compound; space group; system; experiment; theory; result
Hf5Ge3N; P63/mcm; (10-10) surface; -; DFT-r2SCAN; workfunction 4.34 eV
trigonal ZrBe2C2; P-3m1; -; -; DFT-r2SCAN; net magnetization 0.00 μB/atom
Li4ON2; Imm2; -; -; r2SCAN with the coupling to phonons; Sommerfeld constant γ from r2SCAN 1.54 mJ/(mol K²)
2H-WSe2; -; temperature: 300; thermal conductivity 2.45 W/(m K) (along c, 295 K, time-domain thermoreflectance); HSE06+D3; c-axis κ_l at T = 300 K obtained by solving the BTE at the HSE06 level 6.66 W/(m·K)
tetragonal Ag2InAlTe4; I-4; -; -; r2SCAN+rVV10; "crystal density 5.66 g/cc; decomposition energy ΔE_d (compound minus competing phases) 0 meV per atom; cohesive energy (E_coh) 3.20 eV/atom"
orthorhombic Zn2CoO3; Imm2; (100) slab; -; DFT-r2SCAN; surface energy per unit area 1.13 J/m2
ScSbO4; P2/c; -; -; DFT-r2SCAN; "BTE-calculated LTC along the a axis at 300 K using r2SCAN 15.14 W/(m·K); lattice thermal conductivity along the b axis at 300 K (BTE, r2SCAN) 14.47 W/(m·K); κ_L along c at 300 K (r2SCAN-BTE) 18.07 W/(m·K); Λ at κ_cum/κ_L = 0.5 (r2SCAN phonon BTE, 300 K) 60.4 nm; directionally averaged lattice thermal conductivity κ_l at 300 K for a monoisotopic composition (Peierls–Boltzmann equation, r2SCAN) 15.95 W/(m·K); four-phonon contribution to the total scattering rate of heat-carrying phonons at 300 K (BTE, r2SCAN) 2.3 %"
tetragonal MnGaSi; I4/mmm; (001) slab, without spin polarization; -; DFT-r2SCAN; surface energy per unit area 1.04 J/m2
cubic Zr3In; Pm-3m; -; -; r2SCAN+rVV10; "G 57 GPa; Young modulus 144 GPa"
tetragonal KPb4LaSe6; I41/amd; -; -; DFT-HSE06; calculated bandgap energy 1.50 eV
cubic BaAgTiTaO6; F-43m; -; -; DFT-HSE06; mean atomic volume 12.5 Å³ per atom
4H-AlN; -; (11-20) slab; -; r2SCAN+rVV10; ionization energy 5.86 eV